ordered Hg₀.₂Zn₀.₈S₀.₂Te₀.₈ in Cm was studied in r2SCAN meta-GGA, where its mean atomic volume equals 28.0 Å^3/atom. Ag2 Bi1 K4 Sb1 in Amm2 was studied in DFT (PBEsol), where its mean atomic volume equals 33.7 Å^3/atom. In6Al2PtO8 in Fm-3m was studied in r2SCAN meta-GGA, where its mean atomic volume equals 14.5 Å^3/atom. Within MACE-MPA-0 (machine-learned potential), SrNbO3 in R-3c is found to have a mean atomic volume of 13.4 Å^3/atom. Experimentally, SrNbO3 (Pnma) has a volume of 13.07 Å³/atom (diffraction). Ag2 As1 Cu1 Se4 in C2 was studied in DFT (PBEsol), where its mean atomic volume equals 23.7 Å^3/atom. Within r2SCAN+rVV10, Co2 Mn1 Se6 in C2/m is found to have a mean atomic volume of 18.7 Å^3/atom. Within DFT (PBEsol), Fe1 Nb2 V1 in P4/mmm is found to have a mean atomic volume of 14.4 Å^3/atom. Within r2SCAN meta-GGA, ordered PbS₀.₅Se₀.₂₅Te₀.₂₅ in P4mm is found to have a mean atomic volume of 29.9 Å^3/atom. MnSnS3 in P21/m was studied in rev-vdW-DF2, where its mean atomic volume equals 23.2 Å^3/atom. Au4 W1 in I4/m was studied in r2SCAN meta-GGA, where its mean atomic volume equals 17.0 Å^3/atom. Within r2SCAN meta-GGA, Br2 Ca1 Hg1 in R3̄m is found to have a mean atomic volume of 36.7 Å^3/atom. Within PET-OMat-S (machine-learned potential), ordered KSbS₀.₅Te₀.₅Se in P1 is found to have a mean atomic volume of 35.9 Å^3/atom. Within DFT (PBEsol), K2PtI3Br in Amm2 is found to have a mean atomic volume of 38.8 Å^3/atom. Within PET-MAD-S 1.6 (machine-learned potential), In2 Po1 Rb2 Te1 in P1̄ is found to have a mean atomic volume of 40.4 Å^3/atom. Within MS-PBEl, N1 Ti2 V2 in P4/mmm is found to have a mean atomic volume of 13.3 Å^3/atom. BaSr3TiCoO8 in Amm2 was studied in DFT (PBEsol), where its mean atomic volume equals 13.2 Å^3/atom. Within HSE06 hybrid DFT, ordered Zr₀.₅Ti₀.₅FeIrGa in P4̄m2 is found to have a mean atomic volume of 14.0 Å^3/atom. Within DFT (PBEsol), Pd3 Pt2 Zn2 in C2/m is found to have a mean atomic volume of 14.3 Å^3/atom. As4 Co3 Ir1 Ti4 in P4̄3m was studied in HSE06 hybrid DFT, where its mean atomic volume equals 14.8 Å^3/atom. Within MACE-MPA-0+D3(BJ) (machine-learned potential), KHO in P21/c is found to have a mean atomic volume of 13.7 Å^3/atom. When KHO (P21/c) is measured, the volume is 14.04 Å³/atom (diffraction). Within DFT (PBEsol), Ca2PdAu in P21/m is found to have a mean atomic volume of 23.5 Å^3/atom. Be2Ge2PSb2As in P1 was studied in HSE06 hybrid DFT, where its mean atomic volume equals 21.6 Å^3/atom. Within PET-MAD-S 1.6 (machine-learned potential), Nb2 Ru5 Ta1 in Pbam is found to have a mean atomic volume of 15.3 Å^3/atom. Al2 O9 Sr3 Ti1 in P3̄m1 was studied in r2SCAN meta-GGA, where its mean atomic volume equals 11.3 Å^3/atom. Within HSE06 hybrid DFT, Zn3SnSe4 in I-42m is found to have a mean atomic volume of 26.4 Å^3/atom. Within r2SCAN+SOC, In3 Zr1 in I4/mmm is found to have a mean atomic volume of 22.3 Å^3/atom. Cr9 Mo4 in R3̄m was studied in r2SCAN+rVV10, where its mean atomic volume equals 12.8 Å^3/atom. ZrIr2 in I41/amd was studied in PET-OMat-S (machine-learned potential), where its mean atomic volume equals 16.5 Å^3/atom. Experimentally, ZrIr2 (Fd-3m) has a volume of 16.61 Å³/atom (diffraction). 1T-NbSe₂ was studied in rVV10, where its mean atomic volume equals 22.7 Å^3/atom. Experiment gives NbSe2 (P-6m2) a volume of 22.24 Å³/atom (diffraction). hexagonal perovskite Ba₅Nb₄O₁₅ was studied in DFT (PBEsol), where its mean atomic volume equals 14.1 Å^3/atom. As measured, it has a volume of 14.28 Å³/atom (298 K, diffraction). Ge1 Hf1 O4 in I4₁/amd was studied in r2SCAN meta-GGA, where its mean atomic volume equals 11.6 Å^3/atom. In experiments on Ge1 Hf1 O4 (I41/a), the volume is 10.34 Å³/atom (diffraction). ordered In₀.₆Al₀.₄P₀.₈As₀.₂ in Cm was studied in r2SCAN meta-GGA, where its mean atomic volume equals 24.0 Å^3/atom.